Simulation summary

CuCdO2Br (space group Cmcm) / r²SCANh / ΔHf: -0.82 eV/atom
VOBr (space group Pmmn) / r²SCAN+U+rVV10 / calculated Eg^dir: 1.50 eV
CoTe (space group P63/mmc) / r²SCAN+rVV10 / mass density: 8.45 g cm⁻³ / ΔE vs. competing phases: 83 meV atom⁻¹ / E_coh per atom: 3.81 eV/atom / total density of states (TDOS) at EF: 0.31 per eV per atom [expt.: density = 8.8 g/cm³ (hexagonal, 298 K)]
Ra3Sr2Fe3O12 (space group R3) / r²SCAN+U / mass density: 6.89 g cm⁻³ / ΔE vs. competing phases: 41 meV atom⁻¹
TiMn6Ge6 (space group Immm) / GGA-PBE / total magnetic moment per atom: 0.93 Bohr magnetons per atom
Ca6PdPb (space group Immm) / r2SCAN meta-GGA / ΔHf: -0.43 eV/atom
P2NH3I4 (space group P1) / PBE+D3 / ΔHf: -0.13 eV/atom
CaBeSi (space group P63/mmc), compare: mixture / GGA-PBEsol / V_PBEsol: 18.43 Å³/atom / formation energy calculated with the PBEsol functional: -0.363 eV/atom
BiTeBr (space group P3m1) / DD-RSH-CAM with spin-orbit coupling / calculated bandgap difference (lowest direct − fundamental, DD-RSH-CAM): 0.03 eV
CoO2 (cobalt dioxide) (space group Pnnm) / r²SCAN+U / mean atomic volume: 8.3 Å³/atom [expt.: CoO2 (Cm): volume = 10.12 Å³/atom (diffraction)]
CsMoBr3 (space group I4/mcm) / r²SCAN+U+rVV10 / ΔHf: -1.23 eV/atom
NaAsF4 (space group P21212) / r2SCAN meta-GGA / total magnetic moment per atom: 0.00 Bohr magnetons per atom
MnPtO3 (space group R-3) / r²SCAN+U / ΔHf: -1.26 eV/atom
Cs2CoMnF6 (space group Fm-3m) / r²SCAN+rVV10 / mass density: 5.37 g cm⁻³ / ΔE vs. competing phases: 8 meV atom⁻¹ / E_coh per atom: 4.35 eV/atom
BiBO3 (bismuth orthoborate) (space group Cc) / r²SCAN+rVV10 / mass density: 7.04 g cm⁻³ / ΔE vs. competing phases: 17 meV atom⁻¹ / E_coh per atom: 5.51 eV/atom
Sc2InGa (space group Fm-3m) / r2SCAN meta-GGA / ΔHf: -0.53 eV/atom
K2CaSiO4 (space group I-4) / r2SCAN meta-GGA / calculated band-gap energy: 4.35 eV
ScTi4C4N (space group I4/m) / r2SCAN meta-GGA / mean atomic volume: 10.4 Å³/atom
Ca2BN2(N3) (space group R-3m) / GGA-PBE / calculated band-gap energy: 2.77 eV
LiReO4 (lithium perrhenate) (space group P1) / GGA-PBE / mean atomic volume: 30.1 Å³/atom [expt.: LiReO4 (P-1): volume = 14.47 Å³/atom (diffraction)]
KLi2P2 (space group I4/mmm) / r2SCAN meta-GGA / total magnetic moment per atom: 0.00 Bohr magnetons per atom
Ag2Fe4Se2S5 (space group C2) / r2SCAN meta-GGA / mean atomic volume: 21.9 Å³/atom
BaSrTiGeO6 (space group F-43m) / HSE06 hybrid DFT / calculated band-gap energy: 4.31 eV
Cs2TcBr4Cl (space group P4/mmm) / r²SCAN+rVV10 / ΔHf: -1.39 eV/atom